Computed values

[r²SCAN] Cu1 Li2 Sr1 (Cmcm, no. 63): energy of formation = 0.02 eV per atom
[TASK] Al2 Cu1 I1 S3 (Cm, no. 8): mean electron mass = 0.57 electron masses
[HSE] Cu5 Pt3 (P4mm, no. 99): density of states within about 0.2 eV of the Fermi level = 0.324 states/eV per atom
[r²SCAN] Pb4SnS5 (R-3m): volume = 26.2 Å³ per atom
[LDA] HfMoW2Si4 (Pmmm): density of states within about 0.2 eV of the Fermi level = 0.599 states/eV per atom
[LDA] In1 La2 O2 (I4/mmm, no. 139), -0.8% biaxial strain in the (001) plane: density of states within about 0.2 eV of the Fermi level = 0.852 states/eV per atom
[GGA-PBEsol] Bi4 S7 Sn1 (Cm, no. 8), -4.5% uniaxial strain along [100], other dimensions held: energy relative to the unstrained cell = 9.824 meV/atom, uniaxial stress, positive in tension = -2.928 GPa
[RPA@r2SCAN] Al1 Bi1 Ru3 Y1 (P-6m2, no. 187) (remark: doubtful: it includes the strain energy of another functional's geometry): energy of formation = -0.10 eV per atom
[r²SCAN] Cd5 Te7 Zn2 (R3m, no. 160): mean electron mass = 0.10 electron masses
[optB86b-vdW] Pt2CoPdNi4Si4 (Amm2), +1% biaxial strain in the (001) plane: density of states within about 0.4 eV of the Fermi level = 0.383 states/eV per atom
[r2SCAN+D3(BJ)] CH2ClI (Pna21), -0.5% biaxial strain in the (001) plane: lattice constant a = 7.966 Å, lattice constant b = 4.624 Å, lattice constant c = 21.39 Å, density = 2.974 g/cm³, mean distance to the nearest neighbour = 1.435 Å, shortest distance from Cl to its first shell of neighbours = 1.767 Å [observed: CH2ClI (Pna21): a = 7.967, b = 4.87, c = 21.351 Å (180 K, diffraction, on the paper's own axes)]
[HSE06+D3] Sc1 Se3 Si1 (R-3, no. 148): lattice constant a = 6.473 Å, lattice constant c = 20.57 Å, density = 4.138 g/cm³, mean distance to the nearest neighbour = 2.364 Å, shortest distance from Se to its first shell of neighbours = 2.279 Å, longest distance from Se to its first shell of neighbours = 2.279 Å